Benchmark for Na2CaP2S6·8H2O (C2/c)

Volume. Calculations give 12.07 Å³/atom with r²SCAN+rVV10. Experiment gives 12.41 Å³/atom (223 K, diffraction).